{"compound": "Mo₃TiN₄", "space_group": "P6̄m2", "system": "+3% biaxial strain in the (11-20) plane", "method": "r²SCAN", "unit-cell parameter a [Å]": 2.901, "cell length c [Å]": 11.67, "ρ [g cm⁻³]": 7.834, "avg. NN distance rNN [Å]": 2.157, "minimum first-shell coordination distance d_min of N [Å]": 2.130, "longest N bond length in the first coordination shell [Å]": 2.322}
{"compound": "AlIn₅Li₆", "space_group": "P3m1", "system": "at 10 GPa", "method": "PBE", "unit-cell parameter a [Å]": 4.534, "cell length c [Å]": 11.03, "ρ [g cm⁻³]": 5.436, "avg. NN distance rNN [Å]": 2.713, "minimum first-shell coordination distance d_min of In [Å]": 2.670, "longest In bond length in the first coordination shell [Å]": 3.285}
{"compound": "HfO2", "space_group": "Pca21", "method": "MACE-MPA-0 (machine-learned potential)", "mean atomic volume [Å3/atom]": 11.2, "measured": "HfO2 (P21/c): volume = 11.53 Å³/atom (diffraction)"}
{"compound": "Ge2InGaTe5", "space_group": "P3m1", "system": "+1% biaxial strain in the (0001) plane", "method": "LDA", "remark": "doubtful: the k-mesh, or the interpolation on it, may be too coarse", "density of states within about 0.2 eV of the Fermi energy [states/eV per atom]": 0.358}
{"compound": "BiSb₃Se₂Te₄", "space_group": "Imm2", "system": "at 0.5 GPa", "method": "PET-MAD-S 1.6 (machine-learned potential)", "mean atomic volume [Å3/atom]": 30.3}
{"compound": "NiDyGe", "space_group": "Pnma", "method": "PBE", "mean atomic volume [Å3/atom]": 17.7}
{"compound": "WMo2ReSe8", "space_group": "Pmm2", "system": "+1% biaxial strain in the (010) plane", "method": "optB86b-vdW", "theoretical band gap [eV]": 0.00}
{"compound": "Mg3Lu", "space_group": "Pm-3m", "method": "PBE+U", "mean atomic volume [Å3/atom]": 24.5}
{"compound": "Ni₃FeLi₂O₈", "space_group": "R3̄m", "method": "optB88-vdW", "density of states within about 0.4 eV of the Fermi energy [states/eV per atom]": 0.444, "maximum local spin moment [μ_B]": 1.248}
{"compound": "L12 Pt₃Mn", "method": "PBEsol", "C44 [GPa]": 135.2, "maximum local spin moment [μ_B]": 3.705, "Poisson's ratio from the Hill-averaged bulk and shear moduli": 0.314, "isotropic aggregate VP [km/s]": 4.652, "polycrystalline shear wave velocity [km/s]": 2.421, "Debye temperature derived from elastic moduli [K]": 330.6, "measured": "ordered moment = 3.6 μB (Cu3Au type, for Mn, 77 K, neutron diffraction and magnetization)"}
{"compound": "AlZr₃HfN₃", "space_group": "P6̄m2", "method": "LAK", "theoretical band gap [eV]": 0.00}
{"compound": "GaAlNP", "space_group": "P3m1", "system": "-3% biaxial strain in the (10-10) plane, other dimensions held", "method": "PET-OMAD-S (machine-learned potential)", "remark": "without LO-TO splitting", "top zone-centre optical mode [1/cm]": 711}
{"compound": "CsCl-type RuTi", "system": "+3% uniaxial strain along [001], other dimensions held", "method": "SevenNet-l3i5 (machine-learned potential)", "lowest Γ-point phonon frequency excluding acoustic modes (imaginary reported as negative) [1/cm]": 122.4}
{"compound": "AlFeLa₂O₆", "space_group": "I4/m", "system": "+3% biaxial strain in the (110) plane", "method": "PBE", "remark": "doubtful: the cells may be in different spin or electronic states, so their differences needn't come from the stated change", "net spin moment [μB/atom]": 0.50}
{"compound": "wurtzite aluminium antimonide", "space_group": "P6₃mc", "system": "+2% biaxial strain in the (10-10) plane, other dimensions held", "method": "PET-OMat-S (machine-learned potential)", "elastic strain energy [meV/atom]": 8.192, "half-trace of the in-plane stress tensor (compression negative) [GPa]": 2.098}
{"compound": "Pt2NiCuAl5", "space_group": "P3m1", "method": "PBEsol", "unit-cell parameter a [Å]": 4.047, "cell length c [Å]": 10.25, "ρ [g cm⁻³]": 7.390, "avg. NN distance rNN [Å]": 2.462, "minimum first-shell coordination distance d_min of Ni [Å]": 2.387, "longest Ni bond length in the first coordination shell [Å]": 2.943}